First-principles data

We ran DFT (r2SCAN) on MgCo2O4 (Pmmn) (-3.6% biaxial strain in the (100) plane) (remark: doubtful) and found that its harmonic average of the effective mass of holes over crystal directions is 3.169 m₀.
We ran DFT (LDA) on rhombohedral graphite (C) (R-3m) (+2% biaxial strain in the (0001) plane) and found that its strain energy per atom is 23.69 meV per atom and its mean in-plane stress (negative in compression) is 24.56 GPa.
We ran DFT (PBEsol) on CsGeI2Br (Pmmm) (+2% biaxial strain in the (001) plane) and found that its maximum first-shell bond length around cesium is 4.810 angstrom and its out-of-plane strain ε⊥ for the (001) orientation is -1.200 %.
When TaWCr2P4 (Amm2) (at 9 GPa) is calculated with rSCAN, the average volume per atom is 13.1 Å3/atom.
When Cs2AgGaCl6 (P4/mmm) is calculated with PET-OMat-S (machine-learned potential) (remark: without LO-TO splitting), the highest optical phonon frequency at Γ is 344 1/cm.
As measured, NaNbO3 (Pbcm) has a smallest direct gap of 4.45 eV (295 K, spectroscopic ellipsometry). When NaNbO3 (R3m, rhombohedral) is calculated with GW (G0W0@PBE), the calculated minimum direct band gap is 4.653 eV.
When Na5InGe2 (P21/m, monoclinic) (uniaxial strain ε = -0.8% along [100]) is calculated with DFT (PBEsol), the strain energy per atom is 0.180 meV per atom and the σ (uniaxial, tension positive) is -0.205 GPa.
When Nb2CrN3 (P-6m2, hexagonal) is calculated with DFT (r2SCAN), the ρ_calc is 7.747 g/cm^3, the mean nearest-neighbour distance is 2.155 angstrom, the cell parameter a is 2.892 angstrom, the c is 16.57 angstrom and the ⟨d⟩ from the Cr site to its 6 NNs is 2.089 angstrom.